Pb2ZrTiO6 [P4/mmm] | LAK (remark: doubtful: it includes the strain energy of another functional's geometry) | formation energy per atom: -2.70 eV atom⁻¹
Rb2PtS2 [Immm], -2.4% uniaxial strain along [100] | CHGNet 0.3.0 (machine-learned potential) | cell volume per atom: 27.5 Å3/atom; vs expt.: unstrained Rb2PtS2 (Immm): volume 26.33 Å³/atom (diffraction)
GeBi2Sb2Se7 [P-3m1] | rev-vdW-DF2 | cell volume per atom: 27.1 Å3/atom
Cu₃Co₃Sb₂ [P4̄m2] | MACE-MPA-0 (machine-learned potential) | cell volume per atom: 13.5 Å3/atom
CaCu5-type Cu₅Sr [P6/mmm], biaxially strained by +4.5% in the (0001) plane | PET-OMat-S (machine-learned potential) | E_strain: 19.08 meV/atom | average in-plane stress (tensile positive): 3.932 GPa
Ti3Pt3GeSi2 [P-62m], +1% biaxial strain in the (0001) plane | r2SCAN meta-GGA | E_strain: 2.559 meV/atom | average in-plane stress (tensile positive): 2.816 GPa
Al8P3NAs4 [R3m] | DFT (PBEsol) | bulk modulus K: 83 GPa
Zr2Te3 [R-3], +1.5% uniaxial strain along [0001] | DFT (PBEsol) | ⟨ε_⊥⟩: -0.498 %